Computed values

Calculations on a (110)-oriented perite PbBiO2Cl surface (t_film = 15.3 Å) with HSEsol yield a calculated energy band gap of 3.20 eV. In the lab, PbBiO2Cl (Cmcm) shows an optical gap of 2.45 eV (at an unstated temperature, by diffuse reflectance, on a powder).